crystal & symmetry & system & expt. & theory & remark & result \\
\hline
SbTaP2Cl2 & P-6m2 & - & - & vdW-DF-cx & - & density of states N(E) averaged over approximately EF ± 0.2 eV 0.613 states/eV per atom \\
TiPBr & P3m1 & - & - & PBE+D3(BJ) & doubtful & low-frequency dielectric constant 28.4 \\
Cd5S4Se & R3m & - & - & DFT-PBE & - & calculated smallest direct gap 0.691 eV \\
NbGaO4 & I-4m2 & - & - & DFT-PBE & doubtful & CBM effective mass 0.56 mₑ \\
Hf2NbMoN4 & P-6m2 & -0.5% biaxial strain in the (0001) plane & - & DFT-PBEsol & - & density of states N(E) averaged over approximately EF ± 0.2 eV 0.415 states/eV per atom; strain energy per atom 1.106 meV per atom; average in-plane stress (tensile positive) -3.210 GPa \\
AlGaP2 & P-4m2 & +0.5% biaxial strain in the (001) plane & - & GFN1-xTB (tight binding) & - & strain energy per atom 0.326 meV per atom; average in-plane stress (tensile positive) 0.478 GPa \\
MnP-type NiGe & - & +1% biaxial strain in the (010) plane & unstrained NiGe (Pnma): volume = 13.40 Å³/atom (diffraction) & DFT-PBE & - & cell volume per atom 13.8 Å3/atom \\
LiCsSO & P3m1 & - & - & GW (G₀W₀@PBE) & - & calculated VBM–CBM gap 2.42 eV \\
MoWO6 & P4mm & - & - & PW91 & without LO-TO splitting & maximum zone-center phonon frequency (no LO-TO splitting) 992 cm-1 \\
NbTa2N3 & P-6 & -1% biaxial strain in the (10-10) plane & - & DFT-PBEsol & - & calculated VBM–CBM gap 0.00 eV \\
IrRu2Co & P-6m2 & - & - & MACE-MPA-0 (machine-learned potential) & - & cell volume per atom 13.4 Å3/atom \\
IrCo3GeSi3 & R3 & - & - & DFT-PBEsol & - & cell volume per atom 11.6 Å3/atom \\
ZrHfSe4 & P-4m2 & at 2 GPa & - & HSE06@PBE & - & calculated smallest direct gap 1.171 eV \\
PdCo & Cmmm & +1% uniaxial strain along [001] & - & DFT-PBEsol & - & length of lattice vector a 5.228 angstrom; unit-cell parameter b 10.47 angstrom; c 3.710 angstrom; density 10.82 g/cm³; nearest-neighbor distance averaged over all atoms 2.522 angstrom; shortest center-to-vertex distance in the Co coordination polyhedron 2.492 angstrom \\
Pb2SbI & P4/mmm & - & - & DFT-PBE & - & density 7.605 g/cm³; nearest-neighbor distance averaged over all atoms 3.262 angstrom; length of lattice vector a 4.711 angstrom; c 6.525 angstrom; mean I-site bond distance (CN = 6) 3.308 angstrom \\
AgGaSTe & Fmmm & at 1 GPa & - & DFT-r2SCAN & - & density 6.273 g/cm³; nearest-neighbor distance averaged over all atoms 2.724 angstrom; mean Ag-site bond distance (CN = 4) 2.683 angstrom \\
Ti2Yb2O7 & Fd-3m & +4.5% biaxial strain in the (001) plane & unstrained Ti2Yb2O7 (Fd-3m): volume = 11.68 Å³/atom (diffraction) & DFT-PBEsol & - & cell volume per atom 11.9 Å3/atom \\
TiHfSi4 & Amm2 & +1% uniaxial strain along [001] & - & SevenNet-0 (machine-learned potential) & - & cell volume per atom 15.6 Å3/atom \\
wurtzite InSb & - & -0.8% biaxial strain in the (0001) plane & - & MACE-MPA-0+D3(BJ) (machine-learned potential) & - & lowest zone-centre optic mode frequency (negative when imaginary) 31.40 cm-1 \\
Cd3MgSn2O8 & Pm & - & - & DFT-PBEsol & - & CBM effective mass 0.18 mₑ \\
Cd3Pd3P2 & Pm & - & - & PET-OMAD-S (machine-learned potential) & - & GH 23.37 GPa; E_Hill 65.18 GPa \\
W4S3Se5 & P3m1 & +2% biaxial strain in the (0001) plane & - & rev-vdW-DF2 & - & cell volume per atom 20.2 Å3/atom \\
BaCa2S3 & P-3m1 & - & - & WC & - & directionally averaged hole effective mass (harmonic mean) 0.483 mₑ \\
AlN & Fm-3m & - & AlN (F-43m): smallest direct gap = 5.93 eV (film, spectroscopic ellipsometry) & DFT-HSE06 & - & calculated smallest direct gap 6.824 eV \\